| formula | symmetry | case | theory | result | experiment |
|---|---|---|---|---|---|
| Ca₃Zn₃S₅Se | P3m1 | - | PET-OMAD-S (machine-learned potential) | formation energy from the elements -1.25 eV per atom | - |
| Sn₄SSeTe₂ | R3m | +3.6% biaxial strain in the (11-20) plane | PET-OMat-S (machine-learned potential) | average in-plane normal stress (+ tensile, − compressive) 1.564 GPa | - |
| HfTaW₂Si₂ | Fmm2 | - | PBEsol | longitudinal wave speed cL in a polycrystal 5.271 km/s; polycrystalline shear wave velocity 2.903 km/s; θD^el 386.9 K | - |
| sodium gallate | R-3m | +3% biaxial strain in the (0001) plane | PET-OMat-S (machine-learned potential) | min. optical phonon freq. at Γ (imag. as negative) 150.8 cm-1 | - |
| PdIr₇Si₄ | I-42m | - | PBEsol | second-order elastic constant C33 458.8 GPa; second-order elastic constant C44 45.30 GPa; Hill-averaged Poisson ratio 0.371; longitudinal wave speed cL in a polycrystal 4.949 km/s; polycrystalline shear wave velocity 2.242 km/s; θD^el 307.6 K | - |
| cesium lead bromide | R-3c | -3% biaxial strain in the (0001) plane | evGW0@r2SCAN | computed minimum vertical band gap 3.120 eV | - |
| tellurium | Pm-3m | at 4.5 GPa | AM05 | volume per atom 29.4 A^3/atom | Te (P3221) at ambient pressure: volume = 33.77 Å³/atom (diffraction) |
| NaZnCdAlSe₃S | P1 | - | MACE-MPA-0 (machine-learned potential) | formation energy from the elements -0.87 eV per atom | - |
| Zr₄Ag₄AlGa₃ | Imm2 | - | r2SCAN | volume per atom 18.3 A^3/atom | - |
| YBiO2Se | Cmcm | - | r2SCAN | formation energy from the elements -2.21 eV per atom | - |
| Co3GeAl2 | P4/mmm | - | r2SCAN | magnetic moment 0.27 μB per atom | - |
| Sr4TeSe3 | R-3m | - | SevenNet-l3i5 (machine-learned potential) | volume per atom 32.9 A^3/atom | - |